Sc8Te3 in No. 12 by r²SCAN → volume 24 Å³/atom
AgHgAsS3 in No. 9 by r²SCAN → volume 23 Å³/atom; vs measured: volume = 21.86 Å³/atom (diffraction)
PaCl4 in No. 141 by r2SCAN+rVV10 → volume 26 Å³/atom; vs measured: volume = 26.25 Å³/atom (diffraction)
CrB-type YGe in Cmcm by r²SCAN → volume 23 Å³/atom
double perovskite LiSr2ReO6 in No. 87 by r²SCAN → volume 12 Å³/atom
FeGaF6 in No. 148 by r2SCAN+U → volume 12 Å³/atom
AlCrSbO6 in P42nm by r2SCAN+U → volume 10 Å³/atom
CoTe2 in P-3m1 by r2SCAN+rVV10 → volume 22 Å³/atom; vs measured: CoTe2 (Pnnm): volume = 21.60 Å³/atom (diffraction)
GaCrSe3 in No. 62 by r²SCAN → volume 24 Å³/atom; vs measured: volume = 23.41 Å³/atom (diffraction)
KTaB2O6 in Pmn21 by r²SCAN → volume 13 Å³/atom
Sr4RhTaO8 in No. 65 by r²SCAN → volume 14 Å³/atom
Cd4Te2SeS in No. 121 by r2SCAN+rVV10 → volume 30 Å³/atom
PbS2 in No. 205 by r2SCAN+rVV10 → volume 27 Å³/atom
NiV2Se4 in No. 12 by r²SCAN → volume 19 Å³/atom; vs measured: volume = 17.41 Å³/atom (diffraction)
NaTa3N5 in No. 63 by r²SCAN → volume 12 Å³/atom; vs measured: volume = 11.69 Å³/atom (diffraction)
BaB2S4 in No. 9 by r²SCAN → volume 22 Å³/atom; vs measured: volume = 20.99 Å³/atom (diffraction)